ThOI (#129) was studied in r2SCAN+rVV10, where its volume equals 24.6 Å³/atom.

Within r²SCAN, BaSrCeSnO6 (#216) is found to have a formation energy of -2.92 eV/atom.

Within vdW-DF-cx, LiH4BO4 (#5) is found to have a calculated band gap of 5.16 eV.

Within PBE, TlBr2 (#88) is found to have a volume of 39.5 Å³/atom. Experimentally, TlBr2 (Pnna) has a volume of 36.14 Å³/atom (diffraction).

Within r2SCAN+rVV10, Li2GeSe2S (Cmc21) is found to have a density of 3.43 g/cm³, an energy above competing phases of 17 meV/atom and a cohesive energy of 3.55 eV/atom.

Na2NiAlO4 (#10) was studied in r2SCAN+U, where its formation energy equals -2.10 eV/atom.

Within the Bethe-Salpeter equation (on r2SCAN's bands), Y2Si2O7 (#11) (gap: HSE06) is found to have a binding energy of the lowest singlet exciton by the Bethe-Salpeter equation of 0.939 eV, a height of the first bright exciton above the lowest singlet of 237 meV, a separation of the lowest singlet from the first that isn't dark of 40 meV, a total oscillator strength of the first bright exciton of 0.89 per nm³, a best-polarised oscillator strength of the first bright exciton of 2.7 per nm³ and a height of the lowest singlet exciton above the lowest triplet of 98.0 meV.

Ti2Rh (I4/mcm) was studied in r²SCAN, where its net magnetic moment equals 0.00 μB/atom.

Within HSE06, Na3BO3 (#2) is found to have a calculated least direct gap of 4.92 eV.

Within r²SCAN, RbTlSn2Po6 (#1) is found to have a density of 6.83 g/cm³ and a cohesive energy of 2.50 eV/atom.

Within r²SCAN, Rb2MgI4 (I4/mmm) is found to have a formation energy of -1.49 eV/atom.

Within HSE06, K2TlFe3O6 (#5) is found to have a calculated band gap of 3.31 eV.

Within the RPA on the volume (on PBEsol's orbitals), Fr2Sr2BiAs (#99) is found to have a volume by the RPA of 45.44 Å³ per atom.

Y3Ir8B6 (Fmmm) was studied in r²SCAN, where its volume equals 13.6 Å³/atom.

Pa2Os2Ir4B (I4/mmm) was studied in r²SCAN, where its volume equals 15.7 Å³/atom.

Ti2NSe (#194) was studied in PBE, where its formation energy equals -1.39 eV/atom.

Within PBE, LiSbF6 (P312) is found to have a volume of 13.4 Å³/atom.

LaNi5As3 (#63) was studied in r²SCAN, where its formation energy equals -0.63 eV/atom.

PdClF (#7) was studied in HSE06, where its calculated band gap equals 2.32 eV.

BaRu2Rh2B4 (#81) was studied in PBE, where its density equals 8.20 g/cm³, its cohesive energy equals 6.11 eV/atom and its states at Fermi level equals 0.22 per eV per atom.

LuPtGe (Pnma) was studied in r²SCAN, where its calculated band gap equals 0.00 eV.

Within a learned potential, Pd2AgSn (#225) (pair: Ag Pd) is found to have a cost of the cheapest exchange of two atoms by a learned potential, in cells that it relaxed and DFT didn't of 0.54 eV and a height of the lowest other order in the smallest cells, or in any if it lies clearly below the crystal, by a learned potential, in cells that it relaxed and DFT didn't of 131 meV per atom.

Within PBE+U, SrCoF4 (C2/c) is found to have a formation energy of -3.28 eV/atom.

VMoO5 (P4/n) (bands: r2scan) was studied in r²SCAN, where its width W of the frontier d bands equals 1.22 eV, its strongest hopping in the frontier d bands equals 0.142 eV and its spread of the frontier d orbitals' levels equals 0.00 eV.